Computed values

According to r²SCAN+rVV10, AcAgBi2 [P4/nmm, tetragonal] has a volume of 30 Å3/atom. At the DFT-r2SCAN level, MgMnSeS [Pna21, orthorhombic] shows a volume of 24 Å3/atom. According to r²SCAN+rVV10, LaAgSiS4 [Ama2, orthorhombic] has a volume of 22 Å3/atom. At the DFT-PBEsol level, Sc2Rh4IrP2 [P4/mmm] shows a volume of 15 Å3/atom. According to DFT-r2SCAN, TaMoSb [P4/nmm] has a volume of 20 Å3/atom. At the DFT-r2SCAN level, LiCuAl [Imma] shows a volume of 15 Å3/atom. According to DFT-r2SCAN, Li2LuNi [Cmcm, orthorhombic] has a volume of 20 Å3/atom. At the optB86b-vdW level, rhombohedral CuI [R-3m, rhombohedral] shows a volume of 26 Å3/atom. In the lab, CuI (F-43m) shows a volume of 27.74 Å³/atom (diffraction).